## wurtzite InSb, (10-10) facet, 16.2 Å thick film
LAK results
theoretical smallest valence-to-conduction band gap at the same k-point: 0.659 eV
experiment: bulk InSb (zincblende, F-43m): band gap 0.18 eV (298 K)

## BaCa2Sb2 [P-3m1, trigonal]
HSE06@PBE results
theoretical smallest valence-to-conduction band gap at the same k-point: 2.143 eV

## Ge2STe [Cm, monoclinic], (010) facet, 8.0 Å thick film
HSE06@PBE results
theoretical smallest valence-to-conduction band gap at the same k-point: 1.309 eV

## rhombohedral Bi2Te3
r2SCAN results
theoretical smallest valence-to-conduction band gap at the same k-point: 0.665 eV
experiment: smallest direct gap 0.18 eV

## vacancy-ordered double perovskite Cs2SnBr6 [Fm-3m], (111) surface, 18.7 Å film
PBE results
theoretical smallest valence-to-conduction band gap at the same k-point: 1.581 eV

## PbSnSe2 [R-3m, rhombohedral], (11-20) facet, 8.5 Å thick film
HSEsol results
theoretical smallest valence-to-conduction band gap at the same k-point: 1.263 eV

## wurtzite BeO, (10-10) facet, 4.7 Å thick film
HSE06@PBE results
theoretical smallest valence-to-conduction band gap at the same k-point: 7.061 eV
experiment: bulk BeO (wurtzite, P63mc): band gap 10.6 eV

## M'-YTaO4 [P2/c]
r2SCAN results
theoretical smallest valence-to-conduction band gap at the same k-point: 4.855 eV
experiment: YTaO4 (C2/c): band gap 5.0 eV (transmittance)

## CsTlClI [P4mm, tetragonal], (110) facet, 3.4 Å thick film
HSE06@PBE results
theoretical smallest valence-to-conduction band gap at the same k-point: 3.591 eV

## H4NBr phase IV, (110) facet, 5.6 Å thick film
PBE0@PBE results
theoretical smallest valence-to-conduction band gap at the same k-point: 5.710 eV

## InBP2 [P3m1], (11-20) surface, 3.7 Å film
WC results
theoretical smallest valence-to-conduction band gap at the same k-point: 0.867 eV

## anti-Ruddlesden–Popper Ca4As2O, (100) facet, 11.2 Å thick film
WC results
remark: doubtful: the gap is so narrow that the bands may be crossed or inverted
theoretical smallest valence-to-conduction band gap at the same k-point: 0.051 eV

## wurtzite InP [P63mc, hexagonal], (11-20) facet, 4.2 Å thick film
HSE06@PBE results
theoretical smallest valence-to-conduction band gap at the same k-point: 2.686 eV
experiment: InP (P63mc): band gap 1.42 eV (nanostructure, 300 K, photoluminescence)

## BaSrO2 [P4/mmm, tetragonal], (110) facet, 10.9 Å thick film
HSE06@PBE results
theoretical smallest valence-to-conduction band gap at the same k-point: 3.275 eV

## trirutile-type MgTa2O6, (001) facet, 4.6 Å thick film
PBE0@PBE results
theoretical smallest valence-to-conduction band gap at the same k-point: 4.372 eV
experiment: bulk MgTa2O6 (P42/mnm): band gap 4.28 eV (absorption edge in optical transmission)

## Li4SrN2 [I41/amd, tetragonal], (110) facet, 5.4 Å thick film
HSE06+D3(BJ) results
remark: doubtful: the step to a band edge, which was taken from another method's bands, may not hold here
theoretical smallest valence-to-conduction band gap at the same k-point: 0.152 eV